DFT results

NaSnP in P6_3mc, no. 186, biaxially strained by +3% in the (10-10) plane, cell otherwise fixed
functional: DFT-PBE
CBM effective mass: 0.28 m0

MnFeGa2F10 in C2/m, no. 12, +3% (001) biaxial strain
functional: DFT (LDA)
net magnetic moment μ: 0.64 μB per atom

Ca2ZnN2 in I4/mmm, no. 139
functional: DFT-PBE
remark: doubtful: it includes the strain energy of another functional's geometry
formation energy: -0.70 eV atom⁻¹
observed: formation enthalpy -378.9 kJ/mol (powder, high-temperature oxide melt drop solution calorimetry)

In3GaSb4 in Cm
functional: DFT-PBEsol
remark: without LO-TO splitting
ω_max(Γ): 203 cm⁻¹